NbCu2 intermetallic (space group Immm, No. 71) was studied in PET-OMat-S (machine-learned potential) (remark: doubtful: it relaxed to a cell whose proportions differ from the given one's by over 8%), where its K_0 equals 160 GPa. C9SeSr9Te2 (space group P-62m, No. 189) was studied in r2SCAN, where its enthalpy of formation equals -0.70 eV/atom. beryllium copper sulfide (BeCu4S5) (space group R3m, No. 160) was studied in r2SCAN, where its N(E) within ~0.2 eV of E_F equals 0.636 states/eV per atom. Sr3Ca3As4P2 (space group P-62m) was studied in MS-B86bl, where its volume equals 28.8 Å3/atom. Within PBEsol, Nb2GaAl3 intermetallic (space group R-3m, No. 166) is found to have an enthalpy of formation of -0.27 eV/atom. Lu4Sn3PbO14 (space group R-3m) was studied in LAK (remark: doubtful: it includes the strain energy of another functional's geometry), where its enthalpy of formation equals -2.77 eV/atom. When unstrained CsPbBr3 (Pnma) is measured, the volume is 39.83 Å³/atom (diffraction). Within PBEsol, orthorhombic CsPbBr3 (space group Pnma) (+2% uniaxial strain along [001]) is found to have a volume of 36.9 Å3/atom. In the lab, unstrained Cu2GeSe3 (Cc) shows a band gap of 0.81 eV (300 K, optical absorption edge). Within HSE06, Cu2GeSe3 (copper germanium selenide) (space group Cc, No. 9) (+1% uniaxial strain along [100]) is found to have a calculated bandgap energy of 0.40 eV. potassium titanium tungsten nitride (K2TiWN4) (space group I-4, No. 82) was studied in PBEsol (remark: without LO-TO splitting), where its highest optical phonon frequency at Γ equals 1027 cm^-1. indium selenide (In2Se5) (space group Cc, No. 9) (-2% uniaxial strain along [100]) was studied in r2SCAN+D3(BJ), where its effective mass of electrons equals 0.33 m_0. Within r2SCAN, indium telluride (In7Te10) (space group R32, No. 155) (+1.5% biaxial strain in the (0001) plane) is found to have an ε_⊥ (normal to the (0001) plane) of -0.566 %. Ag4Ge2HgTe7 (space group Cc, No. 9) was studied in MACE-MPA-0+D3(BJ) (machine-learned potential) (remark: without LO-TO splitting), where its highest optical phonon frequency at Γ equals 206 cm^-1.